Calculated properties

Within HSE06 hybrid DFT, ThCs₂Br₄Cl₂ (space group C2/m) is found to have a theoretical E_gap of 5.3 eV. Pt₄Y₃La₂ (space group P2₁/c) was studied in r2SCAN meta-GGA, where its theoretical E_gap equals 0.0 eV. Fr2PuBr6 (space group Fm-3m) was studied in HSE06 hybrid DFT, where its theoretical E_gap equals 2.4 eV. ThCeBa₂P₄ (space group P2/m) was studied in HSE06 hybrid DFT, where its theoretical E_gap equals 0.9 eV. Within HSE06 hybrid DFT, LiRbO (space group Pnma) is found to have a theoretical E_gap of 3.9 eV. Within HSE06 hybrid DFT, NbULiO₆ (space group P2₁/c) is found to have a theoretical E_gap of 3.7 eV. Cu₂AgTl₂F₇ (space group I4/mmm) was studied in HSE06 hybrid DFT, where its theoretical E_gap equals 2.7 eV. Within HSE06 hybrid DFT, Rb2PtC2 (space group P-3m1) is found to have a theoretical E_gap of 1.8 eV. Yb₂KCsP₂ (space group P4mm) was studied in HSE06 hybrid DFT, where its theoretical E_gap equals 1.4 eV. Cu₂KAsBr₆ (space group R3̄) was studied in HSE06 hybrid DFT, where its theoretical E_gap equals 2.9 eV. antiperovskite AlCe₃N was studied in r2SCAN meta-GGA, where its theoretical E_gap equals 0.0 eV. RuAcLiH₆ (space group P6̄m2) was studied in HSE06 hybrid DFT, where its theoretical E_gap equals 1.0 eV. SnZnAg₂Te₄ (space group I4̄) was studied in HSE06 hybrid DFT, where its theoretical E_gap equals 0.9 eV. YAuGe (space group Imm2) was studied in r2SCAN meta-GGA, where its theoretical E_gap equals 0.0 eV. As measured, YAuGe (P63mc) has a band gap of 0 eV (a metal, no gap). Within r2SCAN meta-GGA, PtCuAg2 (space group R3m) is found to have a theoretical E_gap of 0.0 eV. Within HSE06 hybrid DFT, ε-bismuth trioxide is found to have a theoretical E_gap of 3.3 eV. Measurements on Bi2O3 (α) find a band gap of 2.85 eV (indirect). C₄H₁₄F₅N₂Sc (space group Ibam) was studied in HSE06 hybrid DFT, where its theoretical E_gap equals 8.8 eV. Within HSE06 hybrid DFT, KGa3Br8 (space group C2/m) is found to have a theoretical E_gap of 4.1 eV. Ba₃AlB₃O₉ (space group R3̄) was studied in HSE06 hybrid DFT, where its theoretical E_gap equals 6.3 eV. Ba₂PoO₅ (space group C2/c) was studied in HSE06 hybrid DFT, where its theoretical E_gap equals 2.7 eV. Within r²SCAN+rVV10, Hg₂Br₃F (space group C2/m) is found to have a theoretical E_gap of 2.5 eV. C₁₂H₈O₂S (space group P2₁) was studied in r²SCAN+rVV10, where its theoretical E_gap equals 3.3 eV. Within HSE06 hybrid DFT, Ru₃Mo (space group P6₃/mmc) is found to have a theoretical E_gap of 0.0 eV. YKO₂ (space group R3̄m) was studied in GW (G₀W₀@r²SCAN), where its theoretical E_gap equals 6.5 eV.